DFT results

[DFT-PBE] 2H-tantalum disulphide, two-dimensional crystal, 4-layer stack: E_vac − EF = 6.03 eV [experiment: TaS2 (P63/mmc): work function 5.6 eV]